Computed values

* yttrium nickel borocarbide (YNi2B2C) (I4/mmm): DFT-PBEsol ab-plane electron-phonon resistivity at 300 K 25.83 μΩ-cm, 300 K lattice-scattering resistivity along c 36.93 μΩ-cm, electron-phonon coupling constant λ 0.575, electron MFP at 300 K 4.231 nm; vs expt.: resistivity = 36 μΩ cm (single crystal, 300 K)
* Hf2Co (I4/mcm): DFT-r2SCAN ab-plane electron-phonon resistivity at 300 K 78.45 μΩ-cm, 300 K lattice-scattering resistivity along c 94.72 μΩ-cm, electron-phonon coupling constant λ 0.977, electron MFP at 300 K 2.010 nm
* Ta4Al3 (P6/mmm): DFT-r2SCAN ab-plane electron-phonon resistivity at 300 K 58.60 μΩ-cm, 300 K lattice-scattering resistivity along c 44.10 μΩ-cm, electron-phonon coupling constant λ 0.840, electron MFP at 300 K 2.677 nm
* Sc3AuGa3Si2 (P-62m): DFT-r2SCAN ab-plane electron-phonon resistivity at 300 K 66.20 μΩ-cm, 300 K lattice-scattering resistivity along c 137.1 μΩ-cm, electron-phonon coupling constant λ 1.060, electron MFP at 300 K 2.343 nm
* BaIr2Sb2 (I4/mmm): DFT-r2SCAN ab-plane electron-phonon resistivity at 300 K 60.94 μΩ-cm, 300 K lattice-scattering resistivity along c 44.23 μΩ-cm, electron-phonon coupling constant λ 0.681, electron MFP at 300 K 3.589 nm
* Ga3NAs2 (P3m1), at 3 GPa: DFT-PBEsol (remark: doubtful) ab-plane electron-phonon resistivity at 300 K 62.31 μΩ-cm, 300 K lattice-scattering resistivity along c 148.9 μΩ-cm, electron-phonon coupling constant λ 0.189, electron MFP at 300 K 11.20 nm
* RhCu7 (P4/mmm): DFT-r2SCAN ab-plane electron-phonon resistivity at 300 K 5.892 μΩ-cm, 300 K lattice-scattering resistivity along c 5.532 μΩ-cm, electron-phonon coupling constant λ 0.160, electron MFP at 300 K 18.45 nm
* SrPtAs (P-6m2): DFT-PBEsol (remark: doubtful) ab-plane electron-phonon resistivity at 300 K 25.07 μΩ-cm, 300 K lattice-scattering resistivity along c 184.0 μΩ-cm, electron-phonon coupling constant λ 0.694
* La4P3Se (I4/mmm): DFT-r2SCAN ab-plane electron-phonon resistivity at 300 K 22.98 μΩ-cm, 300 K lattice-scattering resistivity along c 26.49 μΩ-cm, electron-phonon coupling constant λ 0.192, electron MFP at 300 K 12.96 nm
* Y3HfAl8 (P3m1), using the Sc3HfAl8 cell parameters: DFT-r2SCAN ab-plane electron-phonon resistivity at 300 K 24.98 μΩ-cm, 300 K lattice-scattering resistivity along c 37.13 μΩ-cm, electron-phonon coupling constant λ 0.271, electron MFP at 300 K 8.233 nm
* AgCu6Ge (P-6m2): DFT-r2SCAN ab-plane electron-phonon resistivity at 300 K 11.44 μΩ-cm, 300 K lattice-scattering resistivity along c 6.306 μΩ-cm, electron-phonon coupling constant λ 0.323, electron MFP at 300 K 14.14 nm
* Ti3N2 (R3m), using the Hf3N2 cell parameters: DFT-PBEsol (remark: doubtful) ab-plane electron-phonon resistivity at 300 K 239.6 μΩ-cm, 300 K lattice-scattering resistivity along c 288.9 μΩ-cm, electron-phonon coupling constant λ 1.332, electron MFP at 300 K 0.957 nm
* ZrTi2Pd (P4/mmm): DFT-r2SCAN ab-plane electron-phonon resistivity at 300 K 34.72 μΩ-cm, 300 K lattice-scattering resistivity along c 63.81 μΩ-cm, electron-phonon coupling constant λ 0.513, electron MFP at 300 K 3.188 nm
* LuCo2BGe (I4mm), on the lattice of LaCo2BGe: DFT-PBEsol ab-plane electron-phonon resistivity at 300 K 43.37 μΩ-cm, 300 K lattice-scattering resistivity along c 20.11 μΩ-cm, electron-phonon coupling constant λ 0.385, electron MFP at 300 K 4.522 nm
* Nb4Al3 (P6/mmm): DFT-r2SCAN ab-plane electron-phonon resistivity at 300 K 73.97 μΩ-cm, 300 K lattice-scattering resistivity along c 30.23 μΩ-cm, electron-phonon coupling constant λ 0.832, electron MFP at 300 K 2.392 nm
* hafnium disilicide (HfSi2) (P6422), using the TaSi2 cell parameters: DFT-PBEsol ab-plane electron-phonon resistivity at 300 K 11.45 μΩ-cm, 300 K lattice-scattering resistivity along c 15.21 μΩ-cm, electron-phonon coupling constant λ 0.343, electron MFP at 300 K 10.39 nm; vs expt.: unstrained HfSi2 (Cmcm): resistivity = 50 μΩ cm (295 K); unstrained HfSi2 (orthorhombic, Cmcm): resistivity = 60 μΩ cm (298 K)
* LaPtGe (I41md): DFT-PBEsol ab-plane electron-phonon resistivity at 300 K 138.1 μΩ-cm, 300 K lattice-scattering resistivity along c 138.0 μΩ-cm, electron-phonon coupling constant λ 0.931, electron MFP at 300 K 1.936 nm; vs expt.: electron–phonon coupling constant = 0.67 (tetragonal LaPtSi-type, ordered ternary variant of alpha-ThSi2, by McMillan's formula, specific heat and Tc)
* rhombohedral nickel subsulphide: DFT-r2SCAN ab-plane electron-phonon resistivity at 300 K 18.03 μΩ-cm, 300 K lattice-scattering resistivity along c 18.71 μΩ-cm, electron-phonon coupling constant λ 0.166, electron MFP at 300 K 10.76 nm
* Mg5Si (P-62m): DFT-r2SCAN (remark: doubtful: two programs disagree under PBEsol) ab-plane electron-phonon resistivity at 300 K 16.85 μΩ-cm, 300 K lattice-scattering resistivity along c 14.27 μΩ-cm, electron-phonon coupling constant λ 0.533
* Ca2CuZn6 (P-3m1): DFT-r2SCAN ab-plane electron-phonon resistivity at 300 K 25.94 μΩ-cm, 300 K lattice-scattering resistivity along c 29.51 μΩ-cm, electron-phonon coupling constant λ 0.738, electron MFP at 300 K 4.964 nm
* YZrNi4Al2 (P-6m2), using the ScZrNi4Al2 cell parameters: DFT-r2SCAN ab-plane electron-phonon resistivity at 300 K 19.47 μΩ-cm, 300 K lattice-scattering resistivity along c 36.01 μΩ-cm, electron-phonon coupling constant λ 0.382, electron MFP at 300 K 5.176 nm
* Zr3C2P (P63/mmc): DFT-r2SCAN ab-plane electron-phonon resistivity at 300 K 16.54 μΩ-cm, 300 K lattice-scattering resistivity along c 103.3 μΩ-cm, electron-phonon coupling constant λ 0.327, electron MFP at 300 K 8.562 nm
* TiP (R3m): DFT-PBEsol (remark: doubtful) ab-plane electron-phonon resistivity at 300 K 25.35 μΩ-cm, 300 K lattice-scattering resistivity along c 47.75 μΩ-cm, electron-phonon coupling constant λ 0.115, electron MFP at 300 K 11.53 nm
* Hf2In2N (R-3m): DFT-r2SCAN ab-plane electron-phonon resistivity at 300 K 18.59 μΩ-cm, 300 K lattice-scattering resistivity along c 33.64 μΩ-cm, electron-phonon coupling constant λ 0.380, electron MFP at 300 K 8.001 nm
* TiPdP (P-62m), using the ScPdP cell parameters: DFT-r2SCAN (remark: doubtful) ab-plane electron-phonon resistivity at 300 K 328.9 μΩ-cm, 300 K lattice-scattering resistivity along c 301.6 μΩ-cm, electron-phonon coupling constant λ 1.375, electron MFP at 300 K 0.760 nm
* CoPtGe2Si2 (R-3m): DFT-r2SCAN ab-plane electron-phonon resistivity at 300 K 18.45 μΩ-cm, 300 K lattice-scattering resistivity along c 29.73 μΩ-cm, electron-phonon coupling constant λ 0.425, electron MFP at 300 K 8.888 nm
* Ba2ScO4 (I4/mmm): DFT-r2SCAN (remark: doubtful) ab-plane electron-phonon resistivity at 300 K 105.5 μΩ-cm, 300 K lattice-scattering resistivity along c 51.50 μΩ-cm, electron-phonon coupling constant λ 0.325, electron MFP at 300 K 2.986 nm
* Hf4RhZn (P4/mmm): DFT-r2SCAN ab-plane electron-phonon resistivity at 300 K 21.03 μΩ-cm, 300 K lattice-scattering resistivity along c 43.73 μΩ-cm, electron-phonon coupling constant λ 0.339, electron MFP at 300 K 6.099 nm
* La2ScCu (P4mm), using the La2ScAg cell parameters: DFT-PBEsol (remark: doubtful) ab-plane electron-phonon resistivity at 300 K 120.4 μΩ-cm, 300 K lattice-scattering resistivity along c 204.6 μΩ-cm, electron-phonon coupling constant λ 1.686, electron MFP at 300 K 0.969 nm
* LaAuZnGa2 (I-4m2): DFT-r2SCAN ab-plane electron-phonon resistivity at 300 K 18.82 μΩ-cm, 300 K lattice-scattering resistivity along c 14.39 μΩ-cm, electron-phonon coupling constant λ 0.439, electron MFP at 300 K 8.632 nm
* Nb2In (I4/mmm): DFT-r2SCAN ab-plane electron-phonon resistivity at 300 K 21.97 μΩ-cm, 300 K lattice-scattering resistivity along c 106.4 μΩ-cm, electron-phonon coupling constant λ 0.450, electron MFP at 300 K 4.634 nm
* Ir2NiSi6 (P-3m1): DFT-r2SCAN ab-plane electron-phonon resistivity at 300 K 15.80 μΩ-cm, 300 K lattice-scattering resistivity along c 24.75 μΩ-cm, electron-phonon coupling constant λ 0.456, electron MFP at 300 K 8.827 nm